r2SCAN+rVV10 predicts that 2H-WTe<sub>2</sub> (P6<sub>3</sub>/mmc) (P = 3 GPa) has a length of lattice vector a of 3.500 Å, a lattice parameter c of 13.70 Å, a crystallographic density D<sub>x</sub> of 10.03 g/cc, a ⟨d<sub>NN</sub>⟩ of 2.712 Å, a d<sub>min</sub>(W–first shell) of 2.712 Å and a d<sub>max</sub> from W to its first coordination shell of 2.712 Å. As measured, WTe2 (Pmn21) at ambient pressure has a density of 9.4 g/cm³.
PET-OMat-S (machine-learned potential) gives monoclinic HfTaMo<sub>2</sub>O<sub>8</sub> (C2/m) a lowest Γ-point phonon frequency excluding acoustic modes (imaginary reported as negative) of -941.5 1/cm.
SevenNet-l3i5 (machine-learned potential) gives rhombohedral Mg<sub>2</sub>YBiO<sub>6</sub> (R3) a cell volume per atom of 13 Å^3/atom.
r2SCAN+rVV10 predicts that C2H2N6O4 (P21/c) (at 2 GPa) (remark: doubtful) has an average electron effective mass of 5.92 mₑ.
PET-OMat-S (machine-learned potential) predicts that UAsSb (P4/nmm) has a formation energy from the elements of -0.5 eV per atom.
PBEsol predicts that rhombohedral Rb<sub>2</sub>Au<sub>6</sub>SnPb (R3m) has an optical reflectivity at a wavelength of 589 nm of 46.04 %, a refractive index at a wavelength of 589 nm of 2.484, a k at 589 nm of 2.505, a refractive index at a wavelength of 193 nm of 0.907 and a k at 193 nm of 1.368.
r2SCAN predicts that Nb4CrOsB4 (P4/m) has a formation energy from the elements of -0.7 eV per atom.
r2SCAN+D3(BJ)-ATM gives orthorhombic C<sub>10</sub>H<sub>6</sub>N<sub>4</sub>O<sub>4</sub> (Fmmm) (P = 0.5 GPa) a cell volume per atom of 9 Å^3/atom. Experimentally, C10H6N4O4 (Fmmm) at ambient pressure has a volume of 9.86 Å³/atom (293 K, diffraction).
r2SCAN gives tetragonal U<sub>2</sub>Mo (I4/mmm) a density of states within about 0.2 eV of the Fermi energy of 2.136 states/eV per atom and a mean magnitude of the group velocity on the Fermi surface of 2.313 10⁵ m/s.
PET-OMat-S (machine-learned potential) predicts that hexagonal ScTaZr<sub>6</sub> (P-6m2) has a cell volume per atom of 23 Å^3/atom.
PET-OMAD-S+D3(BJ) (machine-learned potential) predicts that rhombohedral Na<sub>3</sub>InCl<sub>6</sub> (R-3) has an elastic modulus C<sub>44</sub> of 13.09 GPa, a ν (Hill average) of 0.322, a v<sub>L</sub> (polycrystal) of 3.833 km/s, an aggregate shear-wave velocity V<sub>S</sub> of 1.962 km/s and an elastic Debye temperature θ<sub>D</sub> of 226.8 K.
HSE06 gives orthorhombic RuAu<sub>4</sub>Cu<sub>3</sub> (Pmmm) a formation energy from the elements of 0.1 eV per atom.
r2SCAN gives orthorhombic LaZn<sub>2</sub>GeO (Cmcm) (fixed LaZn<sub>2</sub>GeC cell) a ⟨d<sub>NN</sub>⟩ of 2.321 Å and an average O-site bond length (2 nearest neighbors) of 2.120 Å.
r2SCAN predicts that Ta4AuHgC2 (P-6m2) has a crystallographic density D<sub>x</sub> of 15.73 g/cc, a ⟨d<sub>NN</sub>⟩ of 2.367 Å, a length of lattice vector a of 3.151 Å, a lattice parameter c of 14.06 Å and an average Ta-site bond length (3 nearest neighbors) of 2.173 Å.
r2SCAN gives orthorhombic RuIrO<sub>4</sub> (Cmmm) (uniaxial strain ∥ [010]: +3%) a density of states within about 0.2 eV of the Fermi energy of 0.460 states/eV per atom and an axial stress under uniaxial loading (tensile positive) of 12.15 GPa.
HSE12 gives rhombohedral Sc<sub>4</sub>RhCo<sub>2</sub>Hg (R-3m) a net magnetization of 0.4 μB per atom.
r2SCAN+D4 gives C6Al2Cl10N2S4 (P-1) (at 1 GPa) (remark: doubtful) a harmonic mean of the directional hole effective masses of 2.971 mₑ.
HSE06 gives Y2CoIr2Rh (C2/m) a calculated energy band gap of 0.0 eV.
HSE06 predicts that rhombohedral Mo<sub>3</sub>Rh<sub>2</sub>Cu<sub>3</sub> (R32) has a density of states within about 0.2 eV of the Fermi energy of 0.552 states/eV per atom.
PBEsol+SOC gives rhombohedral ScCr<sub>2</sub>AlO<sub>6</sub> (R3) a largest local magnetic moment (spin contribution) of 2.800 μB and a maximum absolute m<sub>orb</sub> over all atomic sites of 0.029 μB.
MACE-MPA-0 (machine-learned potential) predicts that tetragonal Hf<sub>2</sub>ZrMoO<sub>8</sub> (P-42m) has a lowest Γ-point phonon frequency excluding acoustic modes (imaginary reported as negative) of 32.06 1/cm.
HSE03 predicts that tetragonal Mg<sub>4</sub>Sc<sub>2</sub>N (I4/mmm) has a density of states within about 0.2 eV of the Fermi energy of 0.799 states/eV per atom.
PBEsol gives rhombohedral AgF<sub>2</sub>H (R-3m) (P = 8 GPa) a static dielectric constant of 10.
PBEsol predicts that monoclinic MnFe<sub>6</sub> (C2/m) (uniaxial strain ∥ [010]: +3%) (remark: not the ground state; doubtful) has a density of states within about 0.2 eV of the Fermi energy of 1.534 states/eV per atom, a spin polarization near E<sub>F</sub> of -2.92 %, a largest local magnetic moment (spin contribution) of 1.247 μB, a total energy per atom referenced to zero strain of 12.02 meV per atom and an axial stress under uniaxial loading (tensile positive) of 10.28 GPa.
mBEEF predicts that orthorhombic Co<sub>5</sub>Pb (Cmmm) (spin-restricted) (remark: doubtful: it includes the strain energy of another functional's geometry) has an energy relative to the ferromagnetically initialized state of 443.2 meV per Co atom.
rVV10 predicts that monoclinic C<sub>8</sub>H<sub>7</sub>NTe<sub>2</sub> (P2<sub>1</sub>) has a formation energy from the elements of 0.1 eV per atom.
r2SCAN predicts that SiGa (I-4m2) has a density of states within about 0.2 eV of the Fermi energy of 0.402 states/eV per atom.
r2SCAN gives orthorhombic CrMoAs<sub>2</sub> (Pmc2<sub>1</sub>) (P = 4 GPa) a cell volume per atom of 15 Å^3/atom.
HSE06 predicts that cubic Rb<sub>2</sub>LiPF<sub>6</sub> (Fm-3m) has a calculated energy band gap of 5.4 eV.
r2SCAN gives tetragonal Sr<sub>2</sub>Pd<sub>3</sub>CdBi<sub>4</sub> (P-4m2) (remark: doubtful) a density of states within about 0.2 eV of the Fermi energy of 0.312 states/eV per atom.
PET-MAD-S 1.6 (machine-learned potential) predicts that orthorhombic Ir<sub>6</sub>LiAl<sub>5</sub> (Cmmm) has a Hill shear modulus of 133.7 GPa, a modulus of elasticity (Hill average) of 331.4 GPa, a ν (Hill average) of 0.239, a v<sub>L</sub> (polycrystal) of 5.369 km/s, an aggregate shear-wave velocity V<sub>S</sub> of 3.144 km/s and an elastic Debye temperature θ<sub>D</sub> of 438.6 K.
MS-B86bl gives tetragonal La<sub>3</sub>Ni<sub>2</sub>N<sub>6</sub> (I4/mmm) (P = 1.5 GPa) (remark: doubtful: the average over energy may be far from the value at the Fermi level itself, and can even change the other way) a density of states within about 0.4 eV of the Fermi energy of 0.507 states/eV per atom.